DFT results

Au2CuIn [No. 225] by PET-MAD-S 1.6 (machine-learned potential) → enthalpy of formation -0.09 eV per atom
ScHfP2 [No. 166] by DFT-LDA → enthalpy of formation -1.52 eV per atom
Sr2Pd3ZnGa4 [No. 115] by WC (remark: doubtful: it includes the strain energy of another functional's geometry) → enthalpy of formation -0.67 eV per atom
Te2SbAsCl2 [No. 8] by DFT-LDA (remark: doubtful: it includes the strain energy of another functional's geometry) → enthalpy of formation -0.50 eV per atom
Sn2GeSiP4 [No. 82] by hybrid DFT (HSE06) (remark: doubtful: it includes the strain energy of another functional's geometry) → enthalpy of formation 0.14 eV per atom
LaNiAl [No. 12] by AM05 (remark: doubtful: it includes the strain energy of another functional's geometry) → enthalpy of formation -0.48 eV per atom
Zr6SiP2 [No. 189] by hybrid DFT (HSE06) → enthalpy of formation -1.08 eV per atom
ZnPb3S3Se [No. 160] by SevenNet-l3i5 (machine-learned potential) → enthalpy of formation -0.49 eV per atom
Rb2BaZn2S4 [No. 2], 50% unlike-species pairs, P-1 ordering by PET-MAD-S 1.6 (machine-learned potential) → enthalpy of formation -1.45 eV per atom
Hg2Cd3Te5 [R3m] by SCAN (remark: doubtful: it includes the strain energy of another functional's geometry) → enthalpy of formation -0.35 eV per atom
TiMoCo3Al3 [No. 115] by TM (remark: doubtful: it includes the strain energy of another functional's geometry) → enthalpy of formation -0.26 eV per atom
Cu2SnO4 [C2/m] by DFT (r2SCAN) → enthalpy of formation -1.11 eV per atom
paraelectric lithium metaniobate by DFT (PBEsol) → enthalpy of formation -2.60 eV per atom; vs measured: LiNbO3 (rhombohedral, R3c): formation enthalpy -1342 kJ/mol, or -2.782 eV/atom (powder, 298 K, oxide melt solution calorimetry with thermochemical cycle)
Rb2AgCuTe2 [No. 187] by DFT (PBEsol) → enthalpy of formation -0.55 eV per atom
L12 Au3Cu by hybrid DFT (HSE06) → enthalpy of formation -0.05 eV per atom; vs measured: Au3Cu (phase not stated): formation enthalpy -16.1 kJ/mol, or -0.0417 eV/atom (298 K)
Na4BaAs2 [No. 166] by DFT (PBEsol) → enthalpy of formation -0.58 eV per atom